Computed values

At the DFT (PBEsol) level, Ga2Al4P5As (P3m1) shows a transverse speed of sound in a polycrystal of 3.824 km/s and an elastic Debye temperature of 460.9 K.

At the DFT (r2SCAN) level, La6TlIn3 (Pmm2) shows a volume of 32.5 Å³ per atom.

At the PET-OMat-S (machine-learned potential) level, LaPdBi2 (P4/nmm) shows a lowest optical phonon at the zone centre (negative if imaginary) of -26.14 cm⁻¹.

At the DSH level, cubic BAs shows a computed band gap of 1.91 eV. As measured, it has a band gap of 1.82 eV (zincblende).

At the PET-OMAD-S (machine-learned potential) level, HgZn5S3Te3 (P3m1) (remark: without LO-TO splitting) shows a highest zone-center phonon of 316 cm⁻¹.

At the hybrid DFT (HSE06) level, antifluorite Mg2Si (-1% uniaxial strain along [111]) shows a computed smallest direct gap of 2.540 eV, an energy relative to the unstrained cell of 0.785 meV/atom and a uniaxial stress, positive in tension of -1.190 GPa. Experimentally, unstrained Mg2Si (Fm-3m) has a smallest direct gap of 2.17 eV.

According to DFT (r2SCAN), LaBiO2S (P2_1/m) has an electron effective mass of 0.89 electron masses.

At the DFT (PBEsol) level, rock-salt ZrN (Fm-3m) (-1.2% uniaxial strain along [001]) shows a phonon-limited resistivity at 300 K of 10.9 μΩ cm. As measured, unstrained ZrN (rock-salt, Fm-3m) has a resistivity of 13.6 μΩ cm (bulk, approximate).

According to DFT (PBEsol), BN (F-43m) has a volume of 5.9 Å³ per atom. Experimentally, it has a volume of 5.91 Å³/atom (diffraction).

According to MGGAC, Ga2FeAsS3 (Cm) (on the lattice of Ga2AlAsS3) has a largest spin moment on one atom of 3.838 μB.

According to SCAN, MgY3N (Pm-3m) (+1.5% biaxial strain in the (001) plane) has an energy relative to the unstrained cell of 3.403 meV/atom and a mean in-plane stress, positive in tension of 1.601 GPa.

According to PBEsol+SOC, MgZrFe4 (F-43m) has a density of states within about 0.2 eV of the Fermi level of 0.963 states/eV per atom, a largest spin moment on one atom of 1.808 μB and a largest orbital moment on one atom, in size of 0.052 μB.

At the PBEsol+DMFT level, MnNiO2 (Cmmm) (at 4 GPa) shows a largest lasting moment of a d shell in the paramagnet of 4.781 μB and a largest instantaneous moment of a d shell of 4.802 μB.

According to WC, TiMn2Ga (Fm-3m) (on the lattice of WMn2Ga) (remark: doubtful) has a magnetic moment of 0.76 μB per atom.

At the HSE06+BSE level, Cs2P2SO5 (Imm2) (-1% biaxial strain in the (001) plane) shows a binding energy of the lowest direct exciton of 2.439 eV and a refractive index at 589 nm with excitons of 1.694.

At the DFT (r2SCAN) level, Cs2PbI4 (C2/m) shows a hole mass (harmonic mean over directions) of 1.597 m_e.